Calculated properties

1. trigonal ordered Mo0.5W0.5N (No. 164), -1.2% strain applied along the [0001] axis: DFT-PBE near-Fermi-level density of states (DOS, window half-width ≈ 0.2 eV) 0.439 states/eV per atom, mean carrier speed at the Fermi energy 7.266 10⁵ m/s, strain energy per atom 2.866 meV/atom, σ_uniaxial (tensile > 0) -7.302 GPa
2. rhombohedral Ni1 Se2 Zn1 (No. 166), ε_biax = -0.8% in the (0001) plane: DFT-r2SCAN near-Fermi-level density of states (DOS, window half-width ≈ 0.2 eV) 0.635 states/eV per atom, mean carrier speed at the Fermi energy 4.881 10⁵ m/s, strain energy per atom 1.032 meV/atom, average in-plane stress (tensile positive) -1.291 GPa
3. CoPd (P-6m2): WC near-Fermi-level density of states (DOS, window half-width ≈ 0.2 eV) 1.005 states/eV per atom, mean carrier speed at the Fermi energy 3.399 10⁵ m/s, near-EF spin polarization -73.07 %, highest spin magnetic moment among all atomic sites 1.919 μB; vs experiment: Co0.5Pd0.5 (alloy, Fm-3m): ordered moment 1.97 μB (for Co, magnetic diffuse neutron scattering)
4. B2 LaMg (Pm-3m): MS2 near-Fermi-level density of states (DOS, window half-width ≈ 0.2 eV) 1.041 states/eV per atom, mean carrier speed at the Fermi energy 3.533 10⁵ m/s
5. monoclinic ordered Si0.5Ge0.2Sn0.3 (No. 8), ε_biax = +3% in the (001) plane: DFT (LDA) (remark: doubtful: the k-mesh, or the interpolation on it, may be too coarse) near-Fermi-level density of states (DOS, window half-width ≈ 0.2 eV) 0.061 states/eV per atom
6. SnSb2S2Te2 (I-4m2): DFT-PBEsol near-Fermi-level density of states (DOS, window half-width ≈ 0.2 eV) 0.377 states/eV per atom
7. hexagonal C1 Si1 (No. 187): DFT-PBE near-Fermi-level density of states (DOS, window half-width ≈ 0.2 eV) 0.285 states/eV per atom, mean carrier speed at the Fermi energy 10.76 10⁵ m/s, relative energy vs. the R3m polymorph 1305 meV/atom
8. rhombohedral Ge1 Pb1 Se3 (No. 160): LDA (VWN) near-Fermi-level density of states (DOS, window half-width ≈ 0.2 eV) 0.464 states/eV per atom
9. tetragonal ordered Ta0.5Nb0.5C (No. 123): DFT (LDA) (remark: doubtful) near-Fermi-level density of states (DOS, window half-width ≈ 0.2 eV) 0.333 states/eV per atom
10. orthorhombic As2 Cl2 In1 V1 (No. 38): PBE+D3(BJ) near-Fermi-level density of states (DOS, window half-width ≈ 0.2 eV) 0.516 states/eV per atom, near-EF spin polarization 18.00 %, highest spin magnetic moment among all atomic sites 0.971 μB
11. trigonal ordered Sn0.5Ge0.5Se2 (No. 164), ε_biax = -1% in the (0001) plane: DFT (LDA) near-Fermi-level density of states (DOS, window half-width ≈ 0.2 eV) 0.172 states/eV per atom
12. GdHgPb (P63/mmc): DFT-PBE (remark: doubtful) near-Fermi-level density of states (DOS, window half-width ≈ 0.2 eV) 0.922 states/eV per atom, near-EF spin polarization -63.76 %
13. hexagonal Mo1 S4 V1 (No. 187): DFT-PBE near-Fermi-level density of states (DOS, window half-width ≈ 0.2 eV) 0.322 states/eV per atom, near-EF spin polarization -35.50 %, highest spin magnetic moment among all atomic sites 0.627 μB
14. tetragonal Cu1 O4 Sn2 Zn1 (No. 99): PBE+D3(BJ) near-Fermi-level density of states (DOS, window half-width ≈ 0.2 eV) 0.233 states/eV per atom
15. Ni3Sb (Pmmn): SCAN near-Fermi-level density of states (DOS, window half-width ≈ 0.2 eV) 0.692 states/eV per atom
16. orthorhombic Ba2 Sn3 (No. 71): DFT-r2SCAN near-Fermi-level density of states (DOS, window half-width ≈ 0.2 eV) 0.496 states/eV per atom
17. tetragonal Nb1 O6 Pb2 Sn1 (No. 87): TPSS near-Fermi-level density of states (DOS, window half-width ≈ 0.2 eV) 0.546 states/eV per atom
18. β-In2Se3 (No. 166), same cell size and shape as Sb2Se3: DFT (LDA) (remark: doubtful) near-Fermi-level density of states (DOS, window half-width ≈ 0.2 eV) 0.118 states/eV per atom
19. tetragonal Cr1 Cu1 O4 Sr2 (No. 123): revPBE (remark: not the ground state) near-Fermi-level density of states (DOS, window half-width ≈ 0.2 eV) 0.318 states/eV per atom, near-EF spin polarization 72.65 %, highest spin magnetic moment among all atomic sites 2.612 μB
20. Mo6NiRh (Pm-3), -1% biaxial strain in the (110) plane: DFT-PBE near-Fermi-level density of states (DOS, window half-width ≈ 0.2 eV) 1.226 states/eV per atom, strain energy per atom 3.774 meV/atom, average in-plane stress (tensile positive) -3.886 GPa
21. orthorhombic Bi2 O6 Sc1 Ti1 (No. 38): DFT-PBEsol near-Fermi-level density of states (DOS, window half-width ≈ 0.2 eV) 0.319 states/eV per atom
22. trigonal Se2 Sn3 Te4 (No. 156): PBE+D3(BJ) near-Fermi-level density of states (DOS, window half-width ≈ 0.2 eV) 0.534 states/eV per atom
23. hcp La (No. 194): DFT-r2SCAN near-Fermi-level density of states (DOS, window half-width ≈ 0.2 eV) 1.652 states/eV per atom
24. tetragonal Co2 In1 Ni1 (No. 139): DFT-PBEsol near-Fermi-level density of states (DOS, window half-width ≈ 0.2 eV) 1.324 states/eV per atom, mean carrier speed at the Fermi energy 2.198 10⁵ m/s, near-EF spin polarization -73.18 %, highest spin magnetic moment among all atomic sites 1.333 μB, Drude plasma energy ħω_p averaged over directions 5.317 eV, bare in-plane plasma frequency ωp,ab 5.073 eV
25. tetragonal Ba2 O6 Ru1 V1 (No. 123), shear strain of +1.2% between the [100] and [001] directions: DFT-PBE near-Fermi-level density of states (DOS, window half-width ≈ 0.2 eV) 0.340 states/eV per atom, highest spin magnetic moment among all atomic sites 0.750 μB, strain energy per atom 0.582 meV/atom, tangential stress 1.207 GPa
26. theta-Ni2Si: DFT-r2SCAN near-Fermi-level density of states (DOS, window half-width ≈ 0.2 eV) 0.534 states/eV per atom
27. monoclinic Co1 In1 Nb2 S2 (No. 6), ε_biax = +1.5% in the (001) plane: DFT-PBE near-Fermi-level density of states (DOS, window half-width ≈ 0.2 eV) 0.521 states/eV per atom, strain energy per atom 4.287 meV/atom, average in-plane stress (tensile positive) 2.893 GPa
28. tetragonal As2 P1 Pd4 Sb1 Sr2 (No. 99), (100) biaxial strain, ε∥ = +2.4%, ε⊥ = 0: DFT-PBEsol near-Fermi-level density of states (DOS, window half-width ≈ 0.2 eV) 0.473 states/eV per atom, strain energy per atom 14.12 meV/atom, average in-plane stress (tensile positive) 4.293 GPa
29. monoclinic Co1 Fe2 Ni1 (No. 10), uniaxial ε_[010] = +2%, ε⊥ = 0: DFT (LDA) near-Fermi-level density of states (DOS, window half-width ≈ 0.2 eV) 0.959 states/eV per atom, mean carrier speed at the Fermi energy 2.781 10⁵ m/s, near-EF spin polarization -67.58 %, highest spin magnetic moment among all atomic sites 2.704 μB
30. monoclinic N4 Nb1 Ta1 Zr2 (No. 10), P = 8 GPa: DFT-PBEsol near-Fermi-level density of states (DOS, window half-width ≈ 0.2 eV) 0.351 states/eV per atom
31. tetragonal Ba2 Fe1 O6 Ta1 (No. 123): LDA+U near-Fermi-level density of states (DOS, window half-width ≈ 0.2 eV) 0.045 states/eV per atom, near-EF spin polarization 27.90 %, highest spin magnetic moment among all atomic sites 4.139 μB
32. LuInAl2As4 (P4/mmm): revPBE near-Fermi-level density of states (DOS, window half-width ≈ 0.2 eV) 0.322 states/eV per atom